Simulation summary

Cu2HgS2 [C2/m] by r2SCAN -> volume per atom 19.0 Å3/atom
(1 0 1) CaAu12Pb3Bi2 surface [Imm2] by r2SCAN -> specific surface energy 0.67 J m⁻²
Cs3Ir4Sn4 [I-43m] by r2SCAN+rVV10 -> calculated electronic band gap 0.00 eV
(01-12) LiLa2Rh3 surface [R-3m] by r2SCAN -> workfunction 2.72 eV
CN adsorbed on the C-terminated 3C-SiC(111) surface at a strain of −1% by PBEsol (remark: counted from the hydrogen-terminated face) -> induced surface stress -2.54 N/m
RhCu4Zn [Cmmm] by PBE -> ρ_calc 9.24 g cm⁻³, formation energy with respect to competing phases 26 meV atom⁻¹, cohesive energy of the solid 3.59 eV per atom, D(EF) 0.40 per eV per atom
kyawthuite (BiSbO4) [C2/c] by r2SCAN+D4 -> net magnetization 0.00 Bohr magnetons per atom
YRuSi [Pnma] by r2SCAN -> ΔEf -0.86 eV per atom
Ba2Si5N8 [Pmn21] by r2SCAN -> ΔEf -1.37 eV per atom
LiInO2 [Pna21] by r2SCAN+rVV10 -> hole effective mass in the heaviest direction 3.59 m_e, energy separation to the next band at the valence band maximum 0.04 eV, minimum energy separation to the next conduction band for states near the CBM 2.90 eV, smallest separation ΔE_min to the next band for near-edge hole states 0.00 eV, energy separation between the CBM and the opposite-spin conduction band edge 0.00 eV, depth of the highest opposite-spin valence state below the valence band maximum 0.00 eV
RbPb2Br5 [I4/mcm] by HSE06 -> calculated electronic band gap 3.82 eV [observed: optical gap 3.47 eV (polarized optical absorption edge)]
K2NiF4-type Ba2ZrS4 by r2SCAN -> ρ_calc 4.18 g cm⁻³, formation energy with respect to competing phases -3 meV atom⁻¹, cohesive energy of the solid 5.31 eV per atom
TlOBr [Pmmn] by r2SCAN+rVV10 -> ΔEf -0.73 eV per atom
GeVSe [P4/nmm] by r2SCAN -> max. atomic moment 1.77 μB, volume magnetization μ0M 0.00 T, abs(P(EF)) 0.0 %, FM stabilisation energy against the most favourable competing order -70.4 meV per magnetic atom
Cs2Ru3Rh3P5 [Imm2] by r2SCAN+rVV10 -> ΔEf -0.74 eV per atom
NaTe2O4Cl [P4/mmm] by r2SCAN+rVV10 -> ρ_calc 5.31 g cm⁻³, formation energy with respect to competing phases 104 meV atom⁻¹, cohesive energy of the solid 3.63 eV per atom